Computed values

compound & space group & case & theory & cell volume per atom [Å3/atom] & observed \\
\hline
trigonal CrMoN$_{2}$ & P$\bar{3}$m1 & (10$\bar{1}$0)-plane biaxial strain: -0.5% & MACE-MPA-0 (machine-learned potential) & 9.2 & - \\
hexagonal hafnium mononitride & P6$_{3}$/mmc & (0001)-plane biaxial strain: +0.5% & DFT (PBEsol) & 11.5 & unstrained HfN (Fm-3m): volume 11.53 Å³/atom (diffraction) \\
orthorhombic TiW & Cmmm & - & PET-MAD-S 1.6 (machine-learned potential) & 16.1 & - \\
GdCuZn & Imm2 & - & PET-OMat-S (machine-learned potential) & 19.4 & - \\
trigonal ordered Si$_{0.5}$Ge$_{0.5}$ & P3m1 & - & BLYP & 23.1 & - \\
orthorhombic O$_{5}$TiW & Pmn2$_{1}$ & 6 GPa & MACE-MPA-0 (machine-learned potential) & 13.2 & - \\
trigonal BiIn$_{2}$LuO$_{6}$ & P$\bar{3}$m1 & - & MACE-MPA-0 (machine-learned potential) & 14.8 & - \\
LiAg3 & P63/mmc & - & PBE+D3(BJ)-ATM & 16.3 & - \\
Sn2CGe & P-4m2 & - & PET-OMAD-S (machine-learned potential) & 21.5 & - \\
WO3 & Pm-3m & +2% biaxial strain in the (110) plane & revTPSS & 14.4 & unstrained WO3 (P21/c): volume 13.24 Å³/atom (diffraction) \\
cubic Ag$_{2}$BiLi & Fm$\bar{3}$m & - & DFT (PBEsol) & 19.7 & - \\
Pd2GeSi & P21/m & +1.2% biaxial strain in the (001) plane & PET-OMat-S (machine-learned potential) & 16.0 & - \\